DFT results

SnGe₂N₄ (P2₁/m, monoclinic) was studied in MACE-MPA-0+D3(BJ) (machine-learned potential), where its atomic volume equals 13.8 A^3/atom. The (010) surface of CoFe (Cmmm) (12.0 Å film) was studied in PBEsol, where its magnetization M equals 2.20 μ_B/atom. Within LDA, a neutral platinum vacancy (V_Pt) in RuPt intermetallic (P6̄m2, hexagonal) (36-atom cell, Pt-rich) (remark: doubtful: it includes the strain energy of another functional's geometry) is found to have a defect formation energy of 2.01 eV. Within MACE-MPA-0 (machine-learned potential), the vanadium tungsten silicide VW₂Si₆ (C2/m, monoclinic) is found to have an atomic volume of 13.3 A^3/atom. A two-dimensional (2D) nanosheet of MgSiTe₃ (R3m, rhombohedral) (3 layers) was studied in rVV10, where its D(E) averaged from about 0.2 eV below to about 0.2 eV above EF equals 0.483 states/eV per atom. The (110) surface of calcium chloride CaCl₂ (Fm3̄m, cubic) (9.4 Å film) was studied in PBE, where its IP equals 6.42 eV. The (0001) surface of Te-I (9.9 Å film) was studied in PBEsol+D3, where its E_vac − EF equals 4.55 eV. Experimentally, Te (P3121) has a work function of 4.95 eV. Within PET-OMat-S (machine-learned potential), the (110) surface of B2 CuY (14.5 Å film) is found to have a surface energy of 0.89 J/m². the tungsten molybdenum oxide WMoO₆ (P4mm, tetragonal) was studied in PBEsol, where its lattice constant a equals 5.304 Å and its cell length c equals 3.963 Å. Within PBE, a gallium substitutional on cadmium (Ga_Cd) in cadmium zinc oxide CdZn₂O₃ (P3m1, trigonal) (1 in 4) is found to have a lattice constant a of 3.356 Å, a cell length c of 8.266 Å, an average bond length at the dopant site (4 nearest neighbors) of 1.897 Å and a volumetric strain based on volume per atom of -2.190 %. Al2SeS (R3m) was studied in PBE+D3(BJ), where its lattice constant a equals 3.636 Å, its cell length c equals 23.99 Å, its crystallographic density Dx equals 2.993 g/cm3, its average nearest-neighbor distance equals 2.382 Å and its avg. interlayer spacing equals 7.995 Å. Within MACE-MPA-0 (machine-learned potential), the (112̄0) surface of titanium tungsten nitride TiWN₂ (P6̄m2, hexagonal) (7.1 Å film) is found to have a surface energy of 2.08 J/m². An indium substitutional on tin (In_Sn) in tin sulfide SnS₂ (I4₁/amd, tetragonal) (1 in 8) was studied in PBE, where its substitution energy E_sub equals 0.76 eV. A neutral Ti-on-Hf antisite in HfTiS4 (Pc) (24-atom cell, from the pure elements) was studied in PBE, where its defect formation energy equals 1.01 eV. K2BiSbO6 (R3) was studied in PBEsol+D3, where its aggregate shear-wave velocity VS equals 2.324 km/s and its ΘD (elastic) equals 304.4 K. Within PBEsol, the (11-20) surface of H2Cd2O2BrCl (P3m1) (9.2 Å film) is found to have an EA of 4.21 eV. Within PBE+D3(BJ), SnGeS₂Se₂ (Pm, monoclinic) is found to have a Hill shear modulus of 22.02 GPa, an isotropic Young's modulus in the Voigt–Reuss–Hill (VRH) scheme of 55.25 GPa and a Voigt-Reuss-Hill Poisson ratio ν_VRH of 0.255. Within r2SCAN, the magnesium zinc cadmium oxide Mg₂Zn₃CdO₆ (Cm, monoclinic) is found to have a crystallographic density Dx of 4.997 g/cm3, an average nearest-neighbor distance of 1.982 Å, a lattice constant a of 12.07 Å, a b lattice parameter of 3.301 Å, a cell length c of 7.794 Å and a cell angle beta (conventional cell) of 104.1 °. The (001) surface of fcc Co (12.1 Å film) was studied in rev-vdW-DF2, where its magnetization M equals 1.64 μ_B/atom. Within PBEsol, a neutral copper vacancy (V_Cu) in CuZrSiAs (P4/nmm, tetragonal) (32-atom cell, from the pure elements) is found to have a defect formation energy of 0.13 eV. the strontium calcium tin oxide SrCaSn₂O₆ (I4̄2m, tetragonal) was studied in PBE, where its frequency of the highest optical mode at Γ in the computed cell equals 714.7 cm⁻¹. The (010) surface of NaSc2AgO4 (C2/m) (4.8 Å film) was studied in LDA, where its EA equals 2.67 eV. Within PBE, the (10-10) surface of WCu5 (P6322) (7.8 Å film) is found to have an E_vac − EF of 4.18 eV. Within PBEsol, the (100) surface of ThCr2Si2-type Pd₂BaAs₂ (I4/mmm, tetragonal) (6.7 Å film) is found to have an average nearest-neighbor distance of 2.642 Å, an extent of the slab's atomic coordinates along the surface normal of 4.606 Å and a smallest interatomic separation of 2.446 Å.